Simulation summary

According to WC, ZrO2 [Pca21] has a calculated smallest direct gap of 3.973 eV. As measured, ZrO2 (monoclinic, P21/c) has a smallest direct gap of 5.3 eV (electron energy loss spectroscopy).
At the HSE06 level, Ga5N2P2As [Imm2] shows a calculated smallest direct gap of 1.332 eV.
At the TASK level, C8H10N2 [P2_1/c] (at 4 GPa) shows a calculated smallest direct gap of 6.685 eV.
According to r2SCAN50, AgInGeSe4 [I-4] has a calculated smallest direct gap of 4.257 eV.
At the vdW-DF2 level, Ag6AsPS6 [R3] (at 0.5 GPa) shows a calculated smallest direct gap of 1.584 eV.
At the PBEsol level, black orthorhombic cesium lead iodide (biaxially strained by +0.75% in the (001) plane) shows a calculated smallest direct gap of 2.403 eV.
At the TASK level, CsBiSSe [R3m] (+0.8% biaxial strain in the (0001) plane) shows a calculated smallest direct gap of 2.451 eV.
According to r2SCAN, YAlO2S [P4mm] (-1.2% biaxial strain in the (001) plane) has a calculated smallest direct gap of 4.026 eV.